high-temperature clinoenstatite (MgSiO3) (space group C2/c, No. 15) by PBE => average volume per atom 11.2 Å3/atom [expt.: MgSiO3 (Pbca): volume = 10.42 Å³/atom (diffraction)]
K1 La1 Mg1 Mo1 O6 (space group F-43m, No. 216) by LDA (remark: doubtful: it includes the strain energy of another functional's geometry) => ΔEf -2.85 eV atom⁻¹
Ge3 Pb1 (space group P3m1, No. 156) by LDA => crystallographic density Dx 6.732 g/cm3, mean nearest-neighbour (NN) spacing 2.529 Å, cell parameter a 4.174 Å, cell parameter along the c axis 13.90 Å, mean bond length between the Pb site and its 4 nearest neighbours 2.649 Å
Hf1 Se2 Sn1 Te2, two-dimensional crystal, uniaxially strained in-plane by +4%, normal to a shortest lattice vector by PBE (remark: doubtful) => work function 5.56 eV
MnFe2Ni3 (space group Pmma) by LDA => near-Fermi-level density of states (DOS, window half-width ≈ 0.4 eV) 0.953 states/eV per atom, spin polarization near the Fermi level -28.75 %, largest single-site spin moment (m_max) 3.225 μB
Pt by PET-OMAD-S (machine-learned potential) => modulus of rigidity (Hill average) 39.66 GPa, modulus of elasticity (Hill average) 113.3 GPa, stiffness matrix element C11 296.8 GPa, stiffness matrix element C12 246.9 GPa, stiffness matrix element C44 54.07 GPa, Poisson's ratio from the Hill-averaged bulk and shear moduli 0.428 [expt.: shear modulus = 61 GPa (fcc), Young's modulus = 167 GPa (293 K), C11 = 346.7 GPa (fcc, 298 K), C12 = 250.7 GPa (cubic, single crystal), C44 = 76.5 GPa (single crystal, 300 K), Poisson's ratio = 0.387 (polycrystal, 291 K, cast)]
Hf1 N6 Nb2 Ti3 (space group P4/mmm, No. 123) by PBEsol => ΔEf -1.65 eV atom⁻¹
Hf1 Pt1 S4 (space group P2/m, No. 10) by PET-MAD-S 1.6+D3(BJ) (machine-learned potential) (remark: without LO-TO splitting) => ω_max(Γ) 340 cm-1
O5 Ta2 (space group Cmmm, No. 65), (001) in-plane biaxial strain of +1.6% by PBEsol => largest Ta–ligand distance in the first coordination shell 2.232 Å, strain along the (001) plane normal -0.171 %
wurtzite AlSb, (10-10) in-plane biaxial strain of -2% by PBEsol => calculated band-gap energy 0.78 eV [expt.: unstrained AlSb (phase not stated): band gap = 1.6 eV (indirect, conduction minimum at X)]
Ba1 Ca1 Mg1 O6 Te1 (space group F-43m, No. 216), same cell size and shape as BaSrMgTeO6 by r²SCAN => hole effective mass (harmonic mean over directions) 1.211 m₀
Al2 Cd1 Mg1 Sc4 (space group R-3m, No. 166), (10-10) in-plane biaxial strain of -1% by LDA => near-Fermi-level density of states (DOS, window half-width ≈ 0.2 eV) 0.716 states/eV per atom, strain energy 2.046 meV/atom, mean in-plane normal stress in the tension-positive convention -1.708 GPa
Ca1 O6 Pb1 Ti2 (space group P4/mmm, No. 123) by AM05 => calculated band-gap energy 1.86 eV
Pd1 Te2, two-dimensional crystal, isotropic in-plane strain of -2% by PBEsol => ionization potential (IP) 5.09 eV
Hf1 Mo1 Pt8 (space group P-1, No. 2) by vdW-DF => near-Fermi-level density of states (DOS, window half-width ≈ 0.2 eV) 1.085 states/eV per atom
Nb1 W3 (space group Cmmm, No. 65) by MACE-MPA-0 (machine-learned potential) => average volume per atom 16.5 Å3/atom
macedonite (PbTiO3) by PBEsol => hole effective mass (harmonic mean over directions) 0.469 m₀
Al1 B5 N3 P3 (space group P3m1, No. 156) by rev-vdW-DF2 => near-Fermi-level density of states (DOS, window half-width ≈ 0.4 eV) 0.266 states/eV per atom
Cr2 F5 (space group C2/c, No. 15), ε_[010] = -2.25%, uniaxial by PBE => calculated band-gap energy 0.31 eV
Mn1 O6 Se2 (space group P2_1/c, No. 14) by r²SCAN => largest single-site spin moment (m_max) 2.856 μB
Mg7 Pb1 Se6 Te2 (space group Amm2, No. 38) by PBEsol => largest Se–ligand distance in the first coordination shell 2.604 Å
ordered Ga0.8Al0.2As (space group I-4, No. 82) by GFN1-xTB (tight binding) => bulk modulus B0 54 GPa
Mo1 Nb1 Pt2 (space group Pm, No. 6), (001) in-plane biaxial strain of +2% by r²SCAN => largest Nb–ligand distance in the first coordination shell 2.936 Å, strain along the (001) plane normal -1.930 %
FeNiN (space group P4/mmm), +0.5% biaxial strain in the (001) plane by r²SCAN => near-Fermi-level density of states (DOS, window half-width ≈ 0.2 eV) 0.593 states/eV per atom, average electron speed at the Fermi level 3.059 10⁵ m/s, spin polarization near the Fermi level -19.90 %, largest single-site spin moment (m_max) 2.869 μB